First-principles data

[r2SCAN] Hf2YN3 (0001) surface (P-3m1, trigonal): work function = 3.61 eV
[r²SCAN+rVV10] Y4Zr3O12 (P-1): magnetization M = 0.00 μ_B/atom
[r2SCAN] Al2Pd3Zr3 (P63/mcm, hexagonal): density ρ = 7.52 g/cm3, decomposition energy (negative if stable) = 28 meV/atom, atomization energy per atom = 5.31 eV atom⁻¹, D(E_F) = 0.68 per eV per atom
[rev-vdW-DF2] MoTeSe (P63mc, hexagonal): magnetization M = 0.00 μ_B/atom
[r²SCAN+U] V2BaO6 (C222, orthorhombic): ΔE_f = -2.71 eV atom⁻¹; vs measured: formation enthalpy -2282 kJ/mol (298 K)
[r2SCAN] AlCo5Mn6 (Cmmm, orthorhombic): elastic shear modulus = 105 GPa, Young's modulus = 217 GPa
[r2SCAN] Y5Si2Sb2 (Cmce, orthorhombic): ΔE_f = -1.08 eV atom⁻¹
[r²SCAN+U] Pb3Fe2Te2O12 (Cc): calculated energy band gap = 2.31 eV
[evGW0] BaS3 (P-421m, tetragonal): calculated energy band gap = 3.22 eV; vs measured: BaS3 (P-421m): band gap 2.51 eV (nanostructure, diffuse reflectance)
[r2SCAN] ordered CdSe0.8S0.2 (I-4m2, tetragonal): density ρ = 5.38 g/cm3, decomposition energy (negative if stable) = 4 meV/atom, atomization energy per atom = 2.61 eV atom⁻¹
[r2SCAN] Mg6AuIn3 (P21/m), (31-1) surface: work function = 3.85 eV
[RPBE] 2H-NiBaO3 (10-10) surface, slab: large: energy of hydrogen adsorption with the revised Perdew–Burke–Ernzerhof (RPBE) functional = -0.73 eV